DFT results

1. In$_3$PAsSb(100) surface (space group Imm2), 4.4-Å-thick slab: HSE06 IP 5.15 eV
2. ordered GaP$_{0.4}$As$_{0.6}$(11-20) surface (space group R3m), 8.0-Å-thick slab: LDA IP 5.20 eV
3. Pb$_2$Sn$_4$Se$_3$Te$_3$(110) surface (space group P2/m), 11.3-Å-thick slab: PBEsol IP 4.56 eV
4. ordered Hf$_{0.5}$Zr$_{0.5}$S$_2$ (space group P2/m), 2D sheet, thickness 1 layer: LDA IP 6.52 eV
5. tetragonal ZrO$_2$(100) surface, 7.2-Å-thick slab: PBEsol IP 6.06 eV
6. ordered GeS$_{0.5}$Se$_{0.5}$(010) surface (space group Cm), 3.8-Å-thick slab: HSEsol IP 5.45 eV [measured: GeS0.5Se0.5 (alloy, Pnma): ionisation energy 5.6 eV (XPS)]
7. GaS (space group R-3m), sheet, 2 layers: PBE+D4 IP 5.93 eV [measured: GaS (P63/mmc): ionisation energy 6.5 eV]
8. In$_5$GaTe$_4$Se$_2$, 2D sheet: PBE0@PBE IP 6.26 eV
9. KSrCO$_3$F(11-20) surface (space group P-6m2), 7.8-Å-thick slab: r2SCAN IP 5.67 eV
10. Cd3Zn3TeS2Se3 (space group P31m), (10-10) surface, 18.9 Å film: PBE IP 5.61 eV
11. aluminum antimonide AlSb, (110) surface, 8.8-Å-thick slab: LDA IP 5.03 eV [measured: ionisation energy 5.15 eV (single crystal, (110) face, photoelectric threshold)]
12. ordered Zr$_{0.5}$Ti$_{0.5}$O$_2$(100) surface (space group I-4m2), 9.7-Å-thick slab: PBEsol IP 6.42 eV
13. Ge2BiSbTe5 (space group Cm), (010) surface, 6.1 Å film: r2SCAN IP 4.71 eV
14. tin zirconium sulfide SnZrS$_4$, 2D sheet: PBE IP 6.47 eV
15. zinc-blende GaAs (space group F-43m), (110) surface, 6.1 Å film: PBE IP 5.02 eV [measured: ionisation energy 5.56 eV (single crystal, (110) face, cleaved surface, photoelectric yield)]
16. In3AlGaAs5 (space group Cm), (010) surface, 8.4 Å film: PBE IP 4.99 eV